Computed values

Within G0W0@PBEsol, CrB-type MnB is found to have a τ<sub>e</sub> at 2 eV (G₀W₀, PBEsol starting point) of 3.3 fs, a PBEsol+G₀W₀ inelastic mean free path (IMFP) of 2 eV electrons of 1.0 nm, a PBEsol+G₀W₀ inelastic mean free path (IMFP) of 5 eV electrons of 0.5 nm, an inelastic lifetime τ of 2 eV holes from PBEsol-based G0W0 of 3.5 fs, a hot-hole inelastic scattering length at 2 eV by G0W0 starting from PBEsol of 0.9 nm and a PBEsol-based G₀W₀ electron inelastic mean free path ratio (majority over minority spin) at 2 eV of 3.8.
Within DFT-r2SCAN, NdAg3Te3 in R-3 is found to have a ρ<sub>calc</sub> of 7.04 g/cm³ and an E<sub>compound</sub> − E<sub>competing</sub> phases of -1 meV per atom.
Measurements on ZnSe0.8S0.2 (P63mc) find a band gap of 2.84 eV (nanostructure, UV-vis absorption edge). ordered ZnSe<sub>0.8</sub>S<sub>0.2</sub> in #82 was studied in DFT-HSE06, where its calculated direct gap E<sub>g</sub>^dir equals 2.50 eV, its ρ<sub>calc</sub> equals 4.99 g/cm³ and its E<sub>compound</sub> − E<sub>competing</sub> phases equals 5 meV per atom.
Within DFT-r2SCAN, ordered Hg<sub>0.5</sub>Zn<sub>0.5</sub>Se<sub>0.5</sub>S<sub>0.5</sub> in #160 is found to have a ρ<sub>calc</sub> of 6.44 g/cm³, an E<sub>compound</sub> − E<sub>competing</sub> phases of 77 meV per atom and an atomization energy per atom of 2.40 eV/atom.
Within Boltzmann equation in r2SCAN, Ca4 O20 Si4 Sn1 Ti3 in #2 is found to have a proportion of κ<sub>L</sub> due to wave-like phonon tunnelling at 300 K (Boltzmann equation, r2SCAN) of 36.00 %, a maximum-to-minimum directional phonon thermal conductivity ratio at 300 K from the r²SCAN functional of 1.37, a lattice thermal conductivity along the least conductive direction at 300 K (r2SCAN) of 1.94 W/(m K), a r2SCAN average phonon linewidth-to-frequency ratio at 300 K of 4.2 % and a BTE-calculated mean phonon thermal conductivity κ<sub>ph</sub> at 300 K using the r²SCAN functional of 2.35 W/(m K).
a C1 O2 Pm3(100) slab in #15 was studied in DFT-r2SCAN, where its work function equals 3.1 eV.
Within HSE06, with r2SCAN's spin-orbit correction, the silver tungsten selenide Ag<sub>2</sub>WSe<sub>4</sub> in #121 is found to have a calculated bandgap of the photodiode absorber of 1.65 eV.
a La3 O3 Se1(11-23) slab in #148 was studied in DFT-r2SCAN, where its surface formation energy equals 0.6 J/m^2.
Within DFT-r2SCAN, the (24-1) surface of Zr2CO in C2/c is found to have a surface formation energy of 1.6 J/m^2.
As measured, Al2 O5 Si1 (Pnnm) has a thermal conductivity of 7.58 W/(m K) (andalusite, 293 K). Al2 O5 Si1 in #58 (temperature: 300) was studied in DFT-r2SCAN, where its largest eigenvalue of κ<sub>lat</sub> (r2SCAN, phonon BTE, T = 300 K) equals 14.28 W/(m K), its average lattice thermal conductivity κ<sub>L</sub> at 300 K without isotope scattering (Boltzmann transport equation, r2SCAN) equals 11.80 W/(m K), its proportion of heat-carrying phonon scattering due to four-phonon interactions in an r2SCAN BTE calculation at 300 K equals 6.9 %, its MFP below which phonons contribute 50% of κ<sub>lat</sub> at 300 K (r²SCAN, BTE) equals 49.8 nm, its κ<sub>ph</sub>,a (300 K, r2SCAN BTE) equals 7.91 W/(m K) and its component of the lattice thermal conductivity tensor along b at 300 K (DFT-r2SCAN, BTE) equals 12.97 W/(m K).
Within AMSET without the carriers' screening of phonons (r2SCAN's bands fitted to HSE06's, with spin-orbit coupling), Ga2 S2 Te1 in #109 is found to have an AMSET-calculated electron mobility μ<sub>e</sub> at 600 K of 31 cm²/(V s), a peak n-type thermoelectric power factor S²σ at 600 K from AMSET of 18.8 μW/(cm K²), a Seebeck coefficient calculated with AMSET at 600 K and an electron concentration of 10¹⁹ cm⁻³ of -406 μV K⁻¹, a peak n-type ZT at 600 K with an assumed lattice thermal conductivity of 0.75, an AMSET-calculated n-type mobility at 600 K along the axis with the second-highest mobility of 29 cm²/(V s) and a polar optical phonon scattering rate of electrons in the pure crystal at 600 K of 116.5 per ps.
the strontium gallium oxide Sr<sub>3</sub>Ga<sub>4</sub>O<sub>9</sub> in #2 was studied in r2SCAN0, where its net spin moment equals 0.0 Bohr magnetons per atom.
Within r2SCAN+rVV10, Ba1 F5 Sb1 in #57 is found to have a net spin moment of 0.0 Bohr magnetons per atom.
Within r2SCANh, gamma-Ca<sub>2</sub>GeO<sub>4</sub> is found to have an optical dielectric constant of 2.89, a min. optical phonon freq. (Γ point) of 70 1/cm and a wavenumber of the highest vibrational mode at the Brillouin zone center with TO–LO splitting of 825 1/cm.
Within r2SCAN+rVV10, Al2GeS in I-42d (temperature: 300, grain: 20) is found to have a largest eigenvalue of κ<sub>lat</sub> (r2SCAN, phonon BTE, T = 300 K) of 17.98 W/(m K), an average lattice thermal conductivity κ<sub>L</sub> at 300 K without isotope scattering (Boltzmann transport equation, r2SCAN) of 18.39 W/(m K), a proportion of heat-carrying phonon scattering due to four-phonon interactions in an r2SCAN BTE calculation at 300 K of 7.4 %, a MFP below which phonons contribute 50% of κ<sub>lat</sub> at 300 K (r²SCAN, BTE) of 165.7 nm, a κ<sub>ph</sub>,a (300 K, r2SCAN BTE) of 17.45 W/(m K) and a component of the lattice thermal conductivity tensor along b at 300 K (DFT-r2SCAN, BTE) of 17.45 W/(m K).
Within DFT-r2SCAN, ordered Mg<sub>0.25</sub>Zn<sub>0.75</sub>O in #8 is found to have a compression modulus of 143 GPa.
stannite Cu<sub>2</sub>FeSnTe<sub>4</sub> (temperature: 300) was studied in DFT-HSE06, where its τ<sub>4ph</sub>⁻¹/τ<sub>tot</sub>⁻¹ for heat-carrying phonons at T = 300 K (HSE06, Boltzmann equation) equals 17.2 % and its MFP below which phonons contribute 50% of κ<sub>lat</sub> at 300 K (HSE06, BTE) equals 143.3 nm.
Within DFT-HSE06, the zinc cobalt fluoride ZnCoF<sub>6</sub> in #148 is found to have a calculated direct gap E<sub>g</sub>^dir of 2.50 eV.
ZrPd2Cu in I4/mmm was studied in DFT-r2SCAN, where its G-modulus equals 63 GPa and its Young's modulus of elasticity equals 169 GPa.
Zr6Co16Zn7 in Fm-3m was studied in DFT-r2SCAN, where its compression modulus equals 127 GPa.
Within DFT-HSE06, La2MgNiO6 in R-3 is found to have a lattice thermal conductivity (LTC) along the highest-LTC direction, HSE06-BTE, 300 K of 3.05 W/(m K).
TaPt intermetallic in #51 was studied in phonons alone in PBEsol, at 300 K, with spin-orbit coupling, where its phonon-limited electrical resistivity at 300 K including spin-orbit coupling equals 21.70 μΩ cm and its conduction-electron mean free path at 300 K with spin-orbit effects included equals 5.1 nm.
ordered Sr<sub>0.25</sub>Ca<sub>0.75</sub>HfO<sub>3</sub> in #6 was studied in DFT-HSE06, where its calculated direct gap E<sub>g</sub>^dir equals 6.07 eV, its ρ<sub>calc</sub> equals 7.13 g/cm³ and its E<sub>compound</sub> − E<sub>competing</sub> phases equals 7 meV per atom.
Within r2SCAN+rVV10, defect chalcopyrite CdAl<sub>2</sub>Te<sub>4</sub> is found to have a κ<sub>ph</sub>,a (300 K, r2SCAN BTE) of 3.51 W/(m K), a component of the lattice thermal conductivity tensor along b at 300 K (DFT-r2SCAN, BTE) of 3.51 W/(m K), a c-axis lattice thermal conductivity at 300 K from the Boltzmann transport equation with r2SCAN of 3.79 W/(m K), a MFP below which phonons contribute 50% of κ<sub>lat</sub> at 300 K (r²SCAN, BTE) of 81.2 nm, an average lattice thermal conductivity κ<sub>L</sub> at 300 K without isotope scattering (Boltzmann transport equation, r2SCAN) of 3.66 W/(m K) and a proportion of heat-carrying phonon scattering due to four-phonon interactions in an r2SCAN BTE calculation at 300 K of 10.0 %.